DFT results

At the DFT (r2SCAN) level, O₁₂ThV₄ (#142) shows a cell volume per atom of 16 Å³ per atom.
According to DFT (r2SCAN), AuCaNi (#74) has a cell volume per atom of 18 Å³ per atom.
According to DFT (r2SCAN), P₂Pd₂Y (#129) has a cell volume per atom of 17 Å³ per atom.
At the DFT (r2SCAN) level, NaO₄ (#127) shows a cell volume per atom of 13 Å³ per atom.
At the DFT (r2SCAN) level, CuNi (#164) shows a cell volume per atom of 11 Å³ per atom.
At the DFT (r2SCAN) level, MgPt4 (I4/m) shows a cell volume per atom of 15 Å³ per atom.
According to r2SCAN+rVV10, Ba3NpS6 (R-3c) has a cell volume per atom of 30 Å³ per atom.
According to DFT (r2SCAN), Cm₆WO₁₂ (#148) has a cell volume per atom of 15 Å³ per atom.
According to DFT (r2SCAN), Ge₂La₂Rh (#12) has a cell volume per atom of 24 Å³ per atom.
At the DFT (r2SCAN) level, KNbS6 (Cc) shows a cell volume per atom of 25 Å³ per atom.
At the DFT (r2SCAN) level, Na2SnSi2O7 (P-1) shows a cell volume per atom of 12 Å³ per atom.
According to DFT (r2SCAN), Bi₁₄O₂₄W (#1) has a cell volume per atom of 17 Å³ per atom.
According to r2SCAN+rVV10, Bi₂K₃S₆Y (#12) has a cell volume per atom of 26 Å³ per atom.
At the DFT (r2SCAN) level, YPd2Sn (Fm-3m) shows a cell volume per atom of 19 Å³ per atom. When it is measured, the volume is 18.96 Å³/atom (diffraction).
According to DFT (r2SCAN), AsCu₁₂S₁₆Sb₃ (#38) has a cell volume per atom of 19 Å³ per atom.
At the DFT (r2SCAN) level, BaO₄PuRb (#107) shows a cell volume per atom of 19 Å³ per atom.
At the DFT (r2SCAN) level, Ag4Au5Bi (P4/mmm) shows a cell volume per atom of 19 Å³ per atom.
According to DFT (r2SCAN), Mn4Pt15Sn (P4/mmm) has a cell volume per atom of 15 Å³ per atom.
At the DFT (r2SCAN) level, Be₁₃Gd (#226) shows a cell volume per atom of 10 Å³ per atom.
At the r2SCAN+rVV10 level, Na2BeGeTe4 (I-4) shows a cell volume per atom of 30 Å³ per atom.
According to DFT (r2SCAN), Rb2Li2BaF7 (I4/mmm) has a cell volume per atom of 15 Å³ per atom.
According to DFT (r2SCAN), RuS₆V₃ (#2) has a cell volume per atom of 16 Å³ per atom.
At the DFT (r2SCAN) level, Sc2O2Se (I4/mmm) shows a cell volume per atom of 15 Å³ per atom.
According to DFT (r2SCAN), O₃Rb₃Tl (#12) has a cell volume per atom of 23 Å³ per atom.
According to r2SCAN+rVV10, C₅H₆Cl₂HgI₂N₂ (#2) has a cell volume per atom of 16 Å³ per atom. When it is measured, the volume is 16.75 Å³/atom (150 K, diffraction).
According to DFT (r2SCAN), As₂Au (#205) has a cell volume per atom of 20 Å³ per atom.
According to DFT (r2SCAN), Pd6Bi2Te (Immm) has a cell volume per atom of 20 Å³ per atom.
According to DFT (r2SCAN), Ba₂Ge₄Rh₅ (#69) has a cell volume per atom of 20 Å³ per atom.
At the r2SCAN+U level, Ag₂CrGdO₄ (#164) shows a cell volume per atom of 15 Å³ per atom.
According to DFT (r2SCAN), Y2Rh5Al2Sn (P4/mbm) has a cell volume per atom of 17 Å³ per atom.
According to DFT (r2SCAN), CaGaAl (Pnma) has a cell volume per atom of 21 Å³ per atom.
According to r2SCAN+rVV10, C₆H₆LaNO₈S (#2) has a cell volume per atom of 11 Å³ per atom.